potassium tantalate (KTaO3) (Pm-3m) | TASK | computed Eg: 3.17 eV [measured: band gap 3.6 eV (perovskite)]
TiRuIrSn (I-4m2) | PBEsol | bulk modulus B0: 231 GPa
Ba2MgInZn2Ga4 (C222), -1.5% biaxial strain in the (001) plane | r2SCAN+rVV10+SOC (remark: doubtful) | DOS within ~0.2 eV of EF: 0.398 states/eV per atom
TiPdIn (P63/mmc), on the lattice of TiPdAl | PBEsol | DOS within ~0.2 eV of EF: 0.661 states/eV per atom | unscreened plasma energy averaged over polarisation directions: 4.625 eV | in-plane Drude plasma frequency: 2.974 eV | Drude plasma energy ħω_p along the c axis: 6.817 eV | product of resistivity and electron mean free path, averaged over directions: 10.48 10⁻¹⁶ Ω m² | ab-plane ρ × λ: 23.07 10⁻¹⁶ Ω m²
Ti6LiZn2Sn3 (C2/m) | r2SCAN | formation energy: -0.28 eV per atom
InAl2P3 (P3m1), under 1 GPa | PBEsol | computed minimum vertical band gap: 1.917 eV
Pt2Mo-type MoNi2, -4.5% (001) biaxial strain | PET-OMAD-S (machine-learned potential) | volume per atom: 11.3 Å³ per atom
NaBiHf2O6 (Imm2), +2% uniaxial strain along [001] | vdW-DF3-opt1 | computed Eg: 3.00 eV
Cd6Te5Se (Cm), +2.25% equibiaxial strain in (010), other strain components zero | TPSSh | computed minimum vertical band gap: 1.095 eV
cadmium metavanadate (CdV2O6) (Amm2) | HSE06 | formation energy: -2.11 eV per atom
Sn2Ge7CSi2 (P1) | PBEsol | volume per atom: 21.7 Å³ per atom
In2GaAlAs4 (Pmm2) | r2SCAN | formation energy: -0.45 eV per atom
Ag4OSe (P4mm) | r2SCAN+D3(BJ) (remark: doubtful: it relaxed to a cell whose proportions differ from the given one's by over 8%) | direction-averaged optical dielectric constant: 8.424 | n∞ (orientational average): 2.902
Co2ZnSi (Cmmm) | HISS | volume per atom: 10.5 Å³ per atom
barium zincate (BaZnO2) (R-3m), under 2 GPa | r2SCAN | volume per atom: 21.4 Å³ per atom [measured: BaZnO2 (P3121) at ambient pressure: volume 16.84 Å³/atom (diffraction)]
Zn8SeTe7 (P-4m2) | GW (G₀W₀@r2SCAN) | computed minimum vertical band gap: 2.211 eV
BSeCl (Amm2), -1% uniaxial deformation along [010] | r2SCAN+rVV10 | energy difference ΔE with respect to the unstrained lattice: 0.191 meV/atom | axial stress under uniaxial loading (tensile positive): -0.165 GPa
Ti4RuPd (P4/mmm) | AM05 | DOS within ~0.4 eV of EF: 0.822 states/eV per atom
Mn2Co3Al (Cmmm), +2.25% (100) biaxial strain | HSEsol | computed Eg: 0.00 eV
IrCd2 (Fm-3m) | r2SCAN | average nearest-neighbor distance ⟨dNN⟩: 2.737 Å | length of lattice vector a: 6.321 Å | average nearest-neighbor distance at the 4-coordinate Cd site: 2.737 Å
HfNb5Pd2 (Immm), -1% (100) biaxial strain | PBEsol | lowest zone-centre optic mode frequency (negative when imaginary): 72.62 cm^-1
HgCd4STe4 (R3m) | GAM | volume per atom: 36.3 Å³ per atom
AuGaSSe (P63mc) | HSE06+D3(BJ) | bulk modulus B0: 32 GPa
CaRh2C2 (Fddd) | HSE06 | DOS within ~0.2 eV of EF: 0.357 states/eV per atom